DFT results

At the DFT-r2SCAN level, ZrMn6Ge6 in P6/mmm shows a largest atomic moment of 2.44 μB, a magnetisation of 0.00 T, a size of the spin polarisation at Fermi level of 0.00 % and a lead of parallel spins over the best other order of -11 meV per magnetic atom. As measured, it has an ordered moment of 2.15 μB (for Mn, 2 K, neutron powder diffraction). According to r2SCAN+rVV10, the (311) surface of rock-salt GaTe in Fm-3m has a work function of 4.93 eV. At the DFT-r2SCAN level, Nb8Mn in I4/mmm shows a largest atomic moment of 3.11 μB, a magnetisation of 0.11 T, a size of the spin polarisation at Fermi level of 20 % and a lead of parallel spins over the best other order of 11 meV per magnetic atom. At the DFT-r2SCAN level, CaIrF6 in R-3 (remark: the magnetic order is undecided) shows a largest atomic moment of 0.52 μB, a magnetisation of 0.10 T and a lead of parallel spins over the best other order of 0.0 meV per magnetic atom. According to RPA, on RPBE's structures, the (0001) surface plane of Ba3Rh7B2 in R-3m has an adsorption energy of CO in the RPA of -2.29 eV. According to r2SCAN+rVV10, the (011) surface of KDyZnSe3 in Cmcm has a surface energy of 0.53 J/m2. According to DFT-r2SCAN, SrMg2P2 in P-3m1 has a formation energy of -1.16 eV/atom. At the DFT-HSE06 level, AgVF6 in C2/m shows a net magnetic moment of 0.00 μB/atom. At the DFT-r2SCAN level, Sr3CdS4 in P-43m shows a formation energy of -1.76 eV/atom. At the DFT-r2SCAN level, the (110) surface plane of YMn7O12 in Im-3 (remark: on the first side of (110), C next to Mn, H to Mn and O) shows a barrier to splitting adsorbed CH4 in r2SCAN of 0.87 eV, a barrier to splitting gaseous CH4 in r2SCAN of 0.714 eV and a transition-state energy for splitting CH4 in r2SCAN of 0.71 eV. At the DFT-HSE06 level, Ba2MnSe3 in Pnma shows a calculated least direct gap of 2.53 eV. According to r2SCAN, at 300 K with vibrations, Y4TlS2 in Cmcm has a volume at 300 K with vibrations by r2SCAN of 25.40 Å³ per atom. According to DFT-r2SCAN, the (102) surface of AgMg2GaS4 in I-42m has an ionization energy of 5.86 eV. At the DFT-r2SCAN level, Ti5C3Se2 in R-3m shows a density of 5.65 g/cm³, a cohesive energy of 6.30 eV/atom and a states at Fermi level of 0.252 per eV per atom. According to DFT-r2SCAN, the (111) surface plane of A15 Nb3Ir has a surface energy of 2.86 J/m2. According to DFT-r2SCAN, GdPt3 in Pm-3m has a largest atomic moment of 7.01 μB, a magnetisation of 0.00 T, a size of the spin polarisation at Fermi level of 0.00 % and a lead of parallel spins over the best other order of -5 meV per magnetic atom. According to r2SCAN+rVV10, without spin-orbit coupling, averaged at 300 K, over all directions, Nd3NS3 in Pnma has a mean hole mass of 1.26 mₑ. At the DFT-r2SCAN level, MoSBr in F-43m shows a calculated band gap of 1.08 eV. According to DFT-r2SCAN, SrAl2O4 in P21/c has an elongation of the equilibrium shape of 1.041, a flatness of the equilibrium shape of 1.15, a share of the equilibrium shape on its main form of face of 20 %, a mean surface energy of the equilibrium shape of 1.47 J/m², a formation energy of a 5 nm particle of -3.168 eV per atom and a sphericity of the equilibrium shape of 0.95. At the r2SCAN+U level, ZnMnSi2O6 in C2/c shows a net magnetic moment of 0.00 μB/atom. According to r2SCAN+rVV10, Sr3WO6 in R-3 has a shear modulus of 34 GPa and a Young's modulus of 92 GPa. At the DFT-r2SCAN level, the (111) surface plane of Li2Ga2GeS6 in Fdd2 shows a surface energy of 0.38 J/m2. According to DFT-HSE06, Mg2NbN3 in Cc has a formation energy of -1.08 eV/atom. According to DFT-r2SCAN, the (010) surface plane of LiMgVO4 in Cmcm has a surface energy of 0.72 J/m2. According to DFT-HSE06, scheelite-type CaMoO4 in I41/a has a calculated band gap of 4.85 eV. In experiments on CaMoO4 (I41/a), the band gap is 3.87 eV (powder, optical band gap). According to DFT-r2SCAN, NdPt2Si2 in P4/nmm has a formation energy of -1.19 eV/atom. At the DFT-r2SCAN level, W3Fe2Si3 in P63/mcm shows a density of 11.98 g/cm³, an energy above competing phases of 39 meV/atom, a cohesive energy of 6.12 eV/atom and a states at Fermi level of 0.46 per eV per atom. According to DFT-r2SCAN, the (211) surface plane of NiIr7 in Fm-3m has a surface energy of 2.90 J/m2. According to r2SCAN+rVV10, La5Bi2Sb2 in C2/m has a mean surface energy of the equilibrium shape of 0.654 J/m², a flatness of the equilibrium shape of 1.01, an elongation of the equilibrium shape of 1.01, a sphericity of the equilibrium shape of 0.83 and a formation energy of a 5 nm particle of -0.929 eV per atom. At the DFT (LDA) level, the (011) surface plane of Sc5As4Te in Immm shows a surface energy of 0.96 J/m2. At the r2SCAN+rVV10 level, Zn2TeSe in P3m1 shows a bulk modulus of 58 GPa. At the DFT-r2SCAN level, MgHgTe2 in R3m shows a formation energy of -0.62 eV/atom.